{"formula": "tetragonal intermetallic Ca3Sc2Os", "sg": "P4/mmm", "xc": "HSE06 hybrid DFT", "atomic volume [Å3/atom]": 28.7}
{"formula": "BeCd3Te4", "sg": "Cm", "xc": "DFT (PBEsol)", "atomic volume [Å3/atom]": 30.9}
{"formula": "monoclinic zirconium titanium molybdenum sulfide (ZrTiMo2S8)", "sg": "Cm", "xc": "GFN1-xTB (tight binding)", "remark": "doubtful: it relaxed to a cell whose proportions differ from the given one's by over 8%", "atomic volume [Å3/atom]": 18.4}
{"formula": "orthorhombic intermetallic Mg2InHf3Ir6", "sg": "Immm", "xc": "PET-OMat-S (machine-learned potential)", "atomic volume [Å3/atom]": 16.6}
{"formula": "orthorhombic cadmium magnesium selenide (CdMgSe2)", "sg": "Pmc2_1", "xc": "PET-OMAD-S (machine-learned potential)", "atomic volume [Å3/atom]": 27.2}
{"formula": "hexagonal intermetallic HfAu5", "sg": "P-62m", "xc": "HSE06 hybrid DFT", "atomic volume [Å3/atom]": 17.9}
{"formula": "TaMoRu2Au2", "sg": "Amm2", "xc": "HSE06 hybrid DFT", "atomic volume [Å3/atom]": 15.9}
{"formula": "tetragonal GaAl4N2Sb3", "sg": "I-4m2", "xc": "DFT (PBEsol)", "atomic volume [Å3/atom]": 19.3}
{"formula": "monoclinic strontium metaniobate (SrNb2O6)", "sg": "C2/m", "xc": "DFT-LDA", "atomic volume [Å3/atom]": 14.1, "expt.": "SrNb2O6 (P21/c): volume = 13.18 Å³/atom (diffraction)"}
{"formula": "tetragonal nickel monoboride (NiB)", "sg": "I4_1/amd", "xc": "PET-MAD-S 1.6 (machine-learned potential)", "atomic volume [Å3/atom]": 7.9, "expt.": "NiB (Cmcm): volume = 8.02 Å³/atom (diffraction)"}
{"formula": "rhombohedral In4AsSb3", "sg": "R3m", "xc": "r2SCAN meta-GGA", "atomic volume [Å3/atom]": 33.5}
{"formula": "rhombohedral cesium yttrium thallium iodide (CsYTl2I6)", "sg": "R3", "xc": "DFT (PBEsol)", "atomic volume [Å3/atom]": 47.5}
{"formula": "CaCdSi", "sg": "P4/nmm", "xc": "PET-OMAD-S (machine-learned potential)", "atomic volume [Å3/atom]": 22.4}
{"formula": "tetragonal Mg2SbH", "sg": "P4/nmm", "xc": "DFT-LDA", "atomic volume [Å3/atom]": 17.1}
{"formula": "VRh2Ni", "sg": "P4/mmm", "xc": "SevenNet-l3i5 (machine-learned potential)", "atomic volume [Å3/atom]": 13.1}
{"formula": "orthorhombic intermetallic ScAgAl", "sg": "Amm2", "xc": "DFT (PBEsol)", "remark": "doubtful: it relaxed to a cell whose proportions differ from the given one's by over 8%", "atomic volume [Å3/atom]": 18.3}
{"formula": "monoclinic Sr2ZnCd3Pb2Si2", "sg": "C2", "xc": "r2SCAN meta-GGA", "atomic volume [Å3/atom]": 25.5}
{"formula": "AuZnAl4", "sg": "I41/amd", "xc": "BEEF-vdW", "atomic volume [Å3/atom]": 18.3}
{"formula": "tetragonal titanium gold nickel boride (Ti2Au4Ni2B)", "sg": "I4/mmm", "xc": "HSE06 hybrid DFT", "atomic volume [Å3/atom]": 14.9}
{"formula": "tetragonal gadolinium tin nitride (GdSnN)", "sg": "P4/nmm", "case": "at 2 GPa", "xc": "HSEsol", "atomic volume [Å3/atom]": 21.2}
{"formula": "tetragonal intermetallic HfZrMoAu", "sg": "P4mm", "xc": "optB86b-vdW", "atomic volume [Å3/atom]": 18.8}
{"formula": "stannite-type Cu2HgGeS4", "case": "+0.5% biaxial strain in the (110) plane", "xc": "PET-OMAD-S (machine-learned potential)", "atomic volume [Å3/atom]": 19.5, "expt.": "unstrained Cu2HgGeS4 (I-42m): volume = 19.84 Å³/atom (diffraction)"}
{"formula": "orthorhombic scandium aluminum nitride (ScAlN2)", "sg": "Pmc2_1", "xc": "DFT (PBEsol)", "atomic volume [Å3/atom]": 11.7}
{"formula": "orthorhombic titanium molybdenum nitride (TiMoN)", "sg": "Pmn2_1", "xc": "HSE06 hybrid DFT", "atomic volume [Å3/atom]": 11.8}